Q: What does DFT-r2SCAN give for Ti(SO4)2 (titanic sulfate) (Pnma, #62)?
A: The magnetic moment per atom is 0.00 μB per atom.

Task: estimate the Boltzmann equation in PET-MAD, on a structure that the potential relaxed and DFT didn't result for wadeite-type Rb2HfSi3O9 (temperature: 300).
Answer: direction-averaged lattice thermal conductivity at room temperature from the phonon BTE with a machine-learning interatomic potential 0.96 W m⁻¹ K⁻¹, phonon thermal conductivity in the direction of highest conductivity at room temperature from Boltzmann transport calculations with an ML potential 1.07 W m⁻¹ K⁻¹, min. principal κL (300 K, BTE, MLIP) 0.91 W m⁻¹ K⁻¹, lattice thermal conductivity anisotropy ratio κ_max/κ_min at room temperature (BTE, machine-learned potential) 1.18, κL,avg (300 K, isotopically pure, BTE, MLIP) 1.00 W m⁻¹ K⁻¹ and avg. phonon linewidth/frequency (300 K, BTE, ML potential) 5.09 %

Task: estimate the DFT-r2SCAN result for Mn3Co4Si (I4/mmm, #139).
Answer: V/N 11.2 Å3/atom

Task: estimate the r²SCAN+U result for GdCuW2O8 (P-1, #2).
Answer: E_f -2.39 eV atom⁻¹

Task: estimate the Boltzmann equation in r²SCAN+U result for Mg2Mn3O8 (P63mc, #186) (remark: without scattering by spins).
Answer: ratio of maximum to minimum directional lattice thermal conductivity at room temperature from the Boltzmann transport equation with r2SCAN+U 2.27, lattice thermal conductivity along the least conductive direction at room temperature (BTE, r2SCAN+U) 10.44 W m⁻¹ K⁻¹ and average lattice thermal conductivity at room temperature (r2SCAN+U) 19.3 W m⁻¹ K⁻¹

Task: estimate the Boltzmann equation in the hybrid HSE06 result for Ba3SbBO3 (P63/mmc, #194) (temperature: 300).
Answer: average lattice thermal conductivity at room temperature from the Boltzmann transport equation (HSE06) 1.60 W m⁻¹ K⁻¹, smallest principal value of the HSE06 BTE lattice thermal conductivity tensor at room temperature 1.49 W m⁻¹ K⁻¹, lattice thermal conductivity anisotropy ratio κ_max/κ_min at room temperature (BTE, HSE06) 1.12, mean relative phonon linewidth at room temperature (BTE, HSE06) 3.98 % and relative coherence contribution to the lattice thermal conductivity at room temperature (BTE, HSE06) 8.33 %

Q: What does DFT-PBEsol give for Rh6Zn5Ga (Cmmm)?
A: The electron-phonon resistivity at 300 K is 4.2 μΩ-cm.

Q: What does r²SCAN+rVV10 give for Mg3HgTe4 (R3m) (temperature: 300)?
A: The r2SCAN-BTE phonon thermal conductivity at room temperature, maximised over all directions is 2.80 W m⁻¹ K⁻¹, the direction-averaged phonon thermal conductivity of the isotopically pure crystal at room temperature from the Boltzmann transport equation with r2SCAN is 2.35 W m⁻¹ K⁻¹, the r2SCAN BTE 4ph share of heat-carrying phonon scattering at room temperature is 29.4 %, the r2SCAN BTE mean free path Λ50 at 50% thermal conductivity accumulation at room temperature is 21.2 nm, the lattice thermal conductivity along the a axis at room temperature from the Boltzmann transport equation with r2SCAN is 2.80 W m⁻¹ K⁻¹ and the lattice thermal cond. κ_latt ∥ b (T = 300 K, r2SCAN, Boltzmann eq.) is 2.80 W m⁻¹ K⁻¹.

Task: estimate the G0W0 from r²SCAN result for shandite-type Ni3Sn2S2 (R-3m).
Answer: hot-electron lifetime at 2 eV (G0W0) 6.8 fs, G0W0 electron inelastic mean free path at 2 eV 3.2 nm, G0W0 electron inelastic mean free path at 5 eV 1.9 nm, G0W0 hole lifetime at 2 eV 3.5 fs and hole IMFP at 2 eV (G0W0) 0.35 nm

Q: What does r²SCAN with the coupling to phonons give for SmPdGa (Pnma, #62)?
A: The r2SCAN Sommerfeld coefficient is 6.34 mJ/(mol K²).

Task: estimate the r²SCAN+rVV10 result for ordered GeTe0.75Se0.25 (P2/c, #13).
Answer: calculated density 6.04 g/cm^3, energy relative to competing phases 60 meV per atom and crystal binding energy relative to isolated atoms 3.36 eV atom⁻¹

Q: What does r²SCAN+U give for 2H-silver cobalt oxide?
A: The magnetic moment per atom is 0.00 μB per atom.

Task: estimate the r²SCAN+rVV10 result for gamma-copper(I) bromide.
Answer: calculated density 5.38 g/cm^3, energy relative to competing phases 52 meV per atom and crystal binding energy relative to isolated atoms 3.11 eV atom⁻¹
Experimentally, CuBr (F-43m) has a density of 5.26 g/cm³ (γ, X-ray density) and a cohesive energy of 133 kcal/mol, or 2.88 eV per atom.

Task: estimate the DFT-r2SCAN result for Zr2Co6C (Fm-3m, #225).
Answer: calculated VBM–CBM gap 0.00 eV

Task: estimate the r²SCAN's bands fitted to HSE06's (with spin-orbit coupling) result for HgGaAlSe4 (I-4, #82).
Answer: SOC-included HSE06 gap of the input bands 2.01 eV

Q: What does DFT-r2SCAN give for a (0001)-oriented surface of Li2CeN2 (P-3m1, #164)?
A: The surface energy is 0.71 J m-2.

Q: What does AMSET without the carriers' screening of phonons (r²SCAN's bands fitted to HSE06's, with spin-orbit coupling) give for galena (PbS) (Fm-3m)?
A: The polar optical phonon (POP) fraction of intrinsic electron scattering at 900 K is 95 %, the AMSET peak σS² along the most favourable axis divided by σS² along the least favourable axis at equal n-type doping and 900 K is 1.0, the peak n-type thermoelectric power factor S²σ at 900 K along the most favorable axis, from AMSET is 12.1 μW/(cm K²), the electrical conductivity σ calculated with AMSET for 10¹⁹ cm⁻³ electron doping at 900 K is 91 S/cm and the electron drift mobility μ computed using AMSET at a carrier density of 10¹⁹ cm⁻³ and 900 K is 51 cm2/V·s.

Q: What does DFT-r2SCAN give for Gd2Ni2In (Cmmm, #65)?
A: The elastic shear modulus is 37 GPa and the E-modulus is 96 GPa.

Q: What does DFT-r2SCAN give for cubic potassium aluminate?
A: The magnetic moment per atom is 0.00 μB per atom.

Task: estimate the DFT-r2SCAN result for BiMg2O2(PO4) (Cmcm, #63) (remark: without LO-TO splitting).
Answer: highest phonon wavenumber at q = 0 (without LO–TO splitting) 1140 cm^-1

Task: estimate the Boltzmann equation in r²SCAN+rVV10 result for ScTe2 (Immm, #71).
Answer: relative coherence contribution to the lattice thermal conductivity at room temperature (BTE, r2SCAN) 4.62 % and average phonon linewidth-to-frequency ratio at room temperature from the Boltzmann transport equation with r2SCAN 3.01 %

Task: estimate the Boltzmann equation in r²SCAN, with Zn's mass set to 9 result for LiZnBO3 (Cc, #9) (temperature: 300, grain: 20, mass of: Zn, mass: 9.0).
Answer: orientationally averaged lattice thermal conductivity κ_lat with boundary scattering in 20 nm grains and the mass of one element changed (r²SCAN-BTE, T = 300 K) 3.51 W m⁻¹ K⁻¹

Q: What does r²SCAN, with independent particles give for Sc2SiSe (R-3m, #166)?
A: The k (film, λ = 193 nm) is 1.90 and the film n at 193 nm is 1.62.

Task: estimate the DFT-HSE06 result for BiRhTe (Pca21, #29).
Answer: calculated VBM–CBM gap 0.19 eV

Q: What does r²SCAN+rVV10 give for 3R-LaCuO2?
A: The V/N is 17.9 Å3/atom.
When it is measured, the volume is 18.10 Å³/atom (diffraction).

Q: What does DFT-r2SCAN give for ordered NbW0.5Mo0.5 (Fm-3m, #225)?
A: The V/N is 16.7 Å3/atom.

Q: What does r²SCAN, from the Fermi surface give for ScTl (P4/mmm)?
A: The average Drude plasma frequency is 4.48 eV.

Task: estimate the DD-r²SCANH with spin-orbit coupling result for Sr2Mg3H10 (C2/m, #12).
Answer: Eg^dir − Eg (DD-r2SCANH) 0.31 eV

Task: estimate the DFT-r2SCAN result for Sc5O6 (C2/m, #12).
Answer: magnetic moment per atom 0.00 μB per atom

Q: What does PBEsol, with HSE06's band energies give for diamond cubic Si (Fd-3m)?
A: The relative contribution of acoustic phonons to the resistivity for conduction electrons, to the nearest 5 per cent is 65 %, the electron transport relaxation time τe is 240 fs, the μe (best axis, full e–ph matrix elements) is 1500 cm2/V·s, the magnitude of the Seebeck coefficient at an electron concentration of 10¹⁸ cm⁻³ in that model is 430 μV/K, the DOS effective mass m*d of electrons with HSE06 band energies is 1.07 m_0 and the electron weighted mobility μw (mobility × DOS mass^(3/2)) is 1700 cm2/V·s.

Q: What does r²SCAN+rVV10 give for corundum-type Mg4Nb2O9?
A: The E_f is -3.05 eV atom⁻¹.
When it is measured, the formation enthalpy is -4424 kJ/mol (powder, DSC heat of reaction of MgO with Nb2O5).

Q: What does DFT-r2SCAN give for SrMo2O4(AsO4)2 (P21/c, #14)?
A: The calculated density is 4.33 g/cm^3, the energy relative to competing phases is 23 meV per atom and the crystal binding energy relative to isolated atoms is 5.09 eV atom⁻¹.